First-principles data

formula	space group	system	method	remark	V/N [Å³ per atom]	lab value
VIn2AlO6	#146	-	CHGNet 0.3.0 (machine-learned potential)	-	11.2	-
Co4AgNi	#187	-	MS-B86bl	-	11.8	-
Ag2FeGeSe4	Pmn21	-	PBEsol	not the ground state	23.8	-
Nb2BiS6	C2/m	-0.5% biaxial strain in the (001) plane	PBEsol	-	22.5	-
CoNi7Si2Ge2	#6	ε_biax = +1% in the (010) plane	PET-OMat-S (machine-learned potential)	-	11.5	-
cubic LAO	-	-	r2SCAN	-	10.8	volume 11.08 Å³/atom (diffraction)
SrPt2Zn3	C2/m	-	PBEsol	-	19.1	-
Pt6GaGe	I-42m	-1.6% biaxial strain in the (001) plane	PBEsol	-	14.7	-
TaIrCo4	#216	ε_biax = +1.5% in the (001) plane	r2SCAN	doubtful	12.5	-
ScRhGa	Pnma	-	r2SCAN+SOC	-	16.9	-
BaSrNb4O12 (SBN50)	#10	ε_biax = -2.4% in the (100) plane	r2SCAN	-	13.4	-
Ta5W2	#12	ε_biax = -1% in the (001) plane	r2SCAN	-	17.2	-